DFT results

Within LAK, orthorhombic zinc germanium nitride is found to have a formation energy of -0.32 eV/atom.
Within PBEsol, Ca2InNbO6 [P21/c] is found to have a formation energy of -2.71 eV/atom.
Within RPBE, ruthenium dioxide (RuO2) [No. 205] is found to have a formation energy of -0.75 eV/atom. Measurements on RuO2 (P42/mnm) find a formation enthalpy of -72.8 kcal/mol (298 K).
Within r2SCAN+U, yttrium chromate(V) (YCrO4) [No. 141] is found to have a formation energy of -2.79 eV/atom.
Within r2SCAN, aluminum iodide (AlI3) [No. 14] is found to have a formation energy of -0.77 eV/atom. Experiment gives AlI3 (P21/c) a formation enthalpy of -310 kJ/mol (298 K).
manganese metagermanate (MnGeO3) [No. 61] was studied in r2SCAN0, where its formation energy equals -2.02 eV/atom.
cesium tin iodide (CsSnI3) [No. 62] was studied in RPBE, where its formation energy equals -0.96 eV/atom.
rocksalt tin telluride [No. 225] was studied in r2SCAN, where its formation energy equals -0.27 eV/atom. When it is measured, the formation enthalpy is -15.04 kcal/mol.
orthorhombic barium orthosilicate was studied in PBEsol, where its formation energy equals -3.08 eV/atom. As measured, Ba2SiO4 (Pnma) has a formation enthalpy of -2287.8 kJ/mol (298 K).
half-Heusler DyNiSb was studied in rev-vdW-DF2, where its formation energy equals -0.93 eV/atom.
FeGeH6O6 [No. 1] was studied in RPBE, where its formation energy equals -0.98 eV/atom.
Within PET-OMat (a learned potential that was trained on PBE), at its own relaxed structure and not DFT's, GdPd3 [Pm-3m] is found to have a formation energy of -0.83 eV/atom. When GdPd3 (Pm-3m) is measured, the formation enthalpy is -319 kJ/mol (powder, direct synthesis calorimetry).
Co2O5Sr2 [No. 46] was studied in r2SCAN+U, where its formation energy equals -2.08 eV/atom.
K2PdSe10 [Pbam] was studied in AM05, where its formation energy equals -0.40 eV/atom.
Within HSEsol, cubic Laves phase HoRh2 is found to have a formation energy of -0.89 eV/atom.
Within PBE+D3, (NH4)6Sb4(SO4)3F12 [P3] is found to have a formation energy of -1.27 eV/atom.